zinc-blende LiBr by r2SCAN+rVV10 -> ρ 2.95 g cm⁻³, cohesion energy 3.27 eV atom⁻¹; vs expt.: LiBr (Fm-3m): density = 3.464 g/cm³ (298 K, given as specific gravity), cohesive energy = 148.7 kcal/mol
BiP6F3 (P-1) by r2SCAN+rVV10 -> bulk modulus B_0 39 GPa
K6Pr4Te5 (P-3m1) by r2SCAN (remark: 4f levels left out) -> calculated band gap 0.00 eV
CdB2O4 (Aea2) by r2SCANh -> magnetic moment 0.00 μB per atom
TlTaSe3 (C222_1) by r2SCAN+rVV10 -> ρ 7.77 g cm⁻³, energy relative to the most stable decomposition products 42 meV atom⁻¹, cohesion energy 4.48 eV atom⁻¹, total DOS at the Fermi energy 0.18 per eV per atom
Li4NdTe3 (R-3m) by r2SCAN -> ρ 4.54 g cm⁻³, energy relative to the most stable decomposition products 6 meV atom⁻¹, total DOS at the Fermi energy 0.14 per eV per atom
LiClO4·H2O (C2) by r2SCAN+rVV10 -> formation enthalpy -0.80 eV atom⁻¹; vs expt.: LiClO4(H2O)1 (phase not stated): formation enthalpy = -166.6 kcal/mol (298 K)
Rb2CaVF6 (Fm-3m) by r2SCAN+U -> cell volume per atom 16.0 Å³ per atom
brookite TiO2 (Pbca) by r2SCANh -> magnetic moment 0.00 μB per atom
NaVN2 (Pna2_1) by r2SCAN -> formation enthalpy -0.93 eV atom⁻¹
YNi (I4_1/amd) by r2SCAN -> cell volume per atom 20.2 Å³ per atom; vs expt.: YNi (Pnma): volume = 20.34 Å³/atom (diffraction)
CuSi2O5 (Imm2) by r2SCAN+D4 -> ρ 2.89 g cm⁻³
MnFeO4 (Cmmm) by r2SCAN+U -> cell volume per atom 9.7 Å³ per atom
ordered CdTe0.75Se0.25 (I-42m) by HSE06 -> magnetic moment 0.00 μB per atom
LiCo3Rh4 (P4/mmm) by r2SCAN -> magnitude of the spin polarization at the Fermi level 69 %, FM stabilisation energy against the most favourable competing order 223 meV per magnetic atom
Tl3ThF7 (Cmcm) by r2SCAN+rVV10 -> ρ 8.51 g cm⁻³, energy relative to the most stable decomposition products -9 meV atom⁻¹, cohesion energy 4.89 eV atom⁻¹
GdPd2Si2 (I4/mmm) by PBE -> ρ 8.12 g cm⁻³, energy relative to the most stable decomposition products -79 meV atom⁻¹, cohesion energy 4.98 eV atom⁻¹, total DOS at the Fermi energy 0.51 per eV per atom
CuFeF4 (I4/mcm) by r2SCAN -> magnetic moment 0.00 μB per atom
ordered K0.5Na0.5F (P4/nmm) by r2SCAN0 -> calculated band gap 8.86 eV
Ti5FeSb2 (I4/mcm) by r2SCAN -> ρ 6.43 g cm⁻³, cohesion energy 4.59 eV atom⁻¹, total DOS at the Fermi energy 0.92 per eV per atom
RuAsS (Fdd2) by HSE06 -> calculated band gap 1.03 eV; vs expt.: RuAsS (arsenopyrite type, P21/c): optical gap = 1.2 eV (298 K, approximate, diffuse reflectance)
LaTiGe (I4/mmm) by PBE -> cell volume per atom 23.8 Å³ per atom
Rb3LaBr6 (R-3) by r2SCAN0 -> magnetic moment 0.00 μB per atom
FeCo2B (I-4) by PBE -> ρ 8.12 g cm⁻³, cohesion energy 5.49 eV atom⁻¹, total DOS at the Fermi energy 0.89 per eV per atom
Be2CrF6 (I4/m) by r2SCAN+U -> cell volume per atom 14.2 Å³ per atom
Be(BF4)F (P6_3mc) by r2SCAN -> ρ 1.56 g cm⁻³, cohesion energy 5.24 eV atom⁻¹
Suzuki-type Li6CoCl8 by r2SCAN -> formation enthalpy -1.86 eV atom⁻¹
LiFeO2 (I-42d) by HSE06 -> calculated smallest valence-to-conduction band separation at the same k-point 4.68 eV, ρ 3.58 g cm⁻³; vs expt.: LiFeO2 (cubic, Fm-3m): density = 4.368 g/cm³ (single crystal)
Sr2PdO3 (Immm) by G0W0@r2SCAN -> calculated minimum direct gap minus fundamental gap from G0W0, excluding exciton binding 0.38 eV
Sr2Nb5O10 (Amm2) by r2SCAN -> cell volume per atom 13.8 Å³ per atom
RbXeF5 (Cm) by r2SCAN -> magnetic moment 0.00 μB per atom
MnCoRh2 (Fm-3m) by r2SCAN -> formation enthalpy -0.16 eV atom⁻¹